First-principles data

HSE predicts that K₃Ag₃As₂ in R3̄m has a calculated E_g of 1.82 eV.
DD-RSH-CAM with spin-orbit coupling gives Cs2PoI6 in Fm-3m a calculated E_g of 2.21 eV.
HSE gives NaPbBrF₂ in I4mm a calculated E_g of 4.34 eV.
HSE predicts that Ra₃Ba₅Pb₄ in P3̄m1 has a calculated E_g of 0.00 eV.
GGA-PBE predicts that ZrSi in Fm-3m has a calculated E_g of 0.00 eV. In the lab, ZrSi (phase not stated) shows a band gap of 0 eV (metallic, no gap).
r²SCAN gives LaIr₂SnGe in P4/nmm a calculated E_g of 0.00 eV.
r²SCAN predicts that ScMnGe in P6̄2m has a calculated E_g of 0.00 eV.
HSE gives AcPtSb in P6₃/mmc a calculated E_g of 0.00 eV.
HSE predicts that Bi₃O₄Cl in C2/c has a calculated E_g of 3.61 eV. Experiment gives it a band gap of 3.16 eV (powder, optical absorption edge).
DD-RSH-CAM gives KClO₄·H₂O in P1 a calculated E_g of 11.28 eV.
r²SCAN+U gives BeCr₂O₇ in I4₁ a calculated E_g of 2.74 eV.
r²SCAN predicts that SrLa₂Si₂O₈ in R3̄m has a calculated E_g of 4.46 eV.
HSE gives ErNbO₄ in C2/c (remark: 4f levels left out) a calculated E_g of 5.28 eV.
r²SCAN gives BiOCl in P4/ncc a calculated E_g of 3.18 eV. Experiment gives BiOCl (P4/nmm) a band gap of 3.19 eV (indirect).
HSE gives CsGeIO₆ in P312 a calculated E_g of 4.59 eV.
r²SCANh gives TlAgSe in P4/nmm a calculated E_g of 1.06 eV.